Simulation summary

Formula & Symmetry & Case & Functional & Remark & Highest phonon wavenumber at q = 0 (without LO–TO splitting) [cm-1] & experiment \\
\hline
chalcopyrite silver gallium selenide & - & at 6 GPa & DFT (LDA) & without LO-TO splitting & 280 & AgGaSe2 (I-42d) at ambient pressure: highest zone-centre phonon 254.8 cm⁻¹ (Raman scattering) \\
lithium orthovanadate (Li3VO4) & I-42m, No. 121 & - & LDA+U & without LO-TO splitting & 839 & Li3VO4 (Pmn21): highest zone-centre phonon 884 cm⁻¹ (powder, infrared absorption) \\
Ti4PAsBiSb & P2/m, No. 10 & +3% (001) biaxial strain, out-of-plane dimension fixed & DFT (r2SCAN) & without LO-TO splitting & 407 & - \\
RbAu3Si & R3m & - & DFT (r2SCAN) & without LO-TO splitting & 308 & - \\
InAlPSb & R3m, No. 160 & +1.2% uniaxial deformation along [1-100] & DFT (r2SCAN) & without LO-TO splitting & 425 & - \\
Cd4Zn3S5Te2 & R3m, No. 160 & +1% biaxial strain parallel to (0001) & PET-OMat-S+D3(BJ) (machine-learned potential) & without LO-TO splitting & 319 & - \\
WRhNi4 & F-43m, No. 216 & - & hybrid DFT (HSE06) & without LO-TO splitting & 452 & - \\
Sn6S2Se3Te & P2/m & - & MACE-MPA-0 (machine-learned potential) & without LO-TO splitting & 200 & - \\
ZnPtH6 & R-3, No. 148 & - & DFT (r2SCAN) & without LO-TO splitting & 2191 & - \\
CsRb3S2 & P-4m2 & - & SevenNet-l3i5+D3(BJ) (machine-learned potential) & without LO-TO splitting & 169 & - \\
CaPtN & P42/mmc & +4.5% biaxial strain in the (110) plane, other dimensions held & DFT-PBEsol & without LO-TO splitting & 777 & - \\
HfZr2 & P6/mmm & -1.5% biaxial strain in the (0001) plane, other dimensions held & AM05 & without LO-TO splitting & 178 & - \\
AgIn2AsS2 & I-4m2, No. 119 & - & DFT-PBEsol & without LO-TO splitting & 291 & - \\
NaC2N2Br & C2/m & - & PET-MAD-S 1.6 (machine-learned potential) & without LO-TO splitting & 2192 & - \\
SnGe3C2 & P3m1, No. 156 & at 7.5 GPa & hybrid DFT (HSE06) & without LO-TO splitting & 722 & - \\
MgZnHgO3 & P2/m, No. 10 & +1% uniaxial deformation along [001] & DFT-PBEsol & without LO-TO splitting & 671 & - \\